PBEsol+D3(BJ) predicts that Si2N2O [No. 36] (-1% uniaxial strain along [001]) has a volume of 11 Å³/atom. Measurements on unstrained Si2N2O (Cmc21) find a volume of 11.76 Å³/atom (diffraction).
GGA-PBEsol predicts that Pb2TaSnO6 [Fm-3m] has a density of 9.912 g/cm³, a mean distance to the nearest neighbour of 2.183 Å, a lattice constant a of 8.157 Å and a mean distance from the Sn site to its 6 nearest neighbours of 2.082 Å.
GGA-PBEsol predicts that AlB2-type WB2 [No. 191] has a density of 13.08 g/cm³, a mean distance to the nearest neighbour of 1.961 Å, a lattice constant a of 3.013 Å, a lattice constant c of 3.319 Å and a mean distance from the W site to its 12 nearest neighbours of 2.404 Å. In the lab, WB2 (P6/mmm) shows a = 3.02, c = 3.05 Å (AlB2 type). In the lab, WB2 (hexagonal) shows a density of 12.75 g/cm³.
HSE06@PBE gives AlGa3As4 [No. 8] (+1% biaxial strain in the (001) plane) a calculated smallest direct gap of 1.348 eV. Experiment gives Ga0.75Al0.25As (alloy, F-43m) a band gap of 1.81 eV (film, 300 K, direct, reflectivity).
GGA-PBEsol predicts that B1 GdN (-1.5% biaxial strain in the (001) plane) has a density of states within about 0.2 eV of the Fermi level of 0.067 states/eV per atom, a spin polarisation near the Fermi level of 61.73 %, a largest spin moment on one atom of 6.809 μB, an energy relative to the unstrained cell of 8.166 meV/atom and a mean in-plane stress, positive in tension of -5.902 GPa. In experiments on GdN (Fm-3m), the ordered moment is 7 μB (film, 79.4 nm, for Gd, SQUID saturation magnetisation).
GGA-PBEsol gives TiZr3S8 [No. 25] (remark: doubtful: it includes the strain energy of another functional's geometry) a formation energy of -1.3 eV/atom.
PW91 gives wurtzite CdTe a lowest optical phonon at the zone centre (negative if imaginary) of 27.90 cm⁻¹.
PET-OMAD-S (machine-learned potential) gives MoW3O12 [No. 148] a volume of 14 Å³/atom.
GGA-PBE predicts that NiCoFe [No. 44] (+3% biaxial strain in the (001) plane) has a magnetic moment of 1.7 μB/atom. When unstrained Fe0.3333Co0.3333Ni0.3333 (alloy, Fm-3m) is measured, the saturation moment per atom is 1.7 μB (5 K, SQUID magnetometry).
GGA-PBE predicts that Mg2SSe [No. 115] (+3.6% biaxial strain in the (001) plane, other dimensions held) has a mean distance to the nearest neighbour of 2.569 Å, a shortest distance from Se to its first shell of neighbours of 2.635 Å and a longest distance from Se to its first shell of neighbours of 2.635 Å.
PET-OMat-S (machine-learned potential) gives Fe2V [No. 164] a volume of 12 Å³/atom.
PET-OMAD-S (machine-learned potential) gives Zr2CN [No. 156] a volume of 12 Å³/atom.
r²SCAN predicts that SiO2 [No. 15] has an electron effective mass of 0.54 m_e. As measured, SiO2 (amorphous) has an electron mass of 0.5 m_e (film, tunnelling effective mass, thermally grown thin oxide, Fowler-Nordheim tunnelling).
GGA-PBE gives ZnMgO2 [No. 123] an electron effective mass of 0.25 m_e.
PBEsol+D3(BJ) gives PbSiAs2 [R3m] (remark: doubtful: it includes the strain energy of another functional's geometry) a formation energy of 0.3 eV/atom.
HSE gives SnO2 [No. 122] a calculated band gap of 3.9 eV. Experimentally, SnO2 (rutile, P42/mnm) has a band gap of 3.8 eV (powder, UV-vis-NIR diffuse reflectance).
r²SCAN predicts that GeSi5N8 [Pm] (+2% biaxial strain in the (001) plane) has a longest distance from N to its first shell of neighbours of 1.845 Å and a strain normal to the (001) plane of -1.467 %.
PET-OMat-S+D3(BJ) (machine-learned potential) predicts that β-CuCl (-1% uniaxial strain along [1-100]) has a lowest optical phonon at the zone centre (negative if imaginary) of 25.22 cm⁻¹.
PET-OMat-S (machine-learned potential) predicts that BAl2As2Sb [No. 156] has a formation energy of 0.1 eV/atom.
PET-OMAD-S (machine-learned potential) predicts that Al2NaKTe4 [No. 97] (-3% uniaxial strain along [001]) has a lowest optical phonon at the zone centre (negative if imaginary) of 49.42 cm⁻¹.
PBE+D3(BJ) predicts that Al3GaAu2 [No. 47] has a calculated band gap of 0.0 eV.
GGA-PBEsol gives W3TaTi4C4 [No. 8] (+1% biaxial strain in the (001) plane) a volume of 13 Å³/atom.
CHGNet 0.3.0 (machine-learned potential) gives CuPt-ordered In2AsSb (+1% biaxial strain in the (10-10) plane) a volume of 33 Å³/atom.
MACE-MPA-0 (machine-learned potential) predicts that PbCdSSe [P4/mmm] (remark: without LO-TO splitting) has a highest zone-center phonon of 134 cm-1.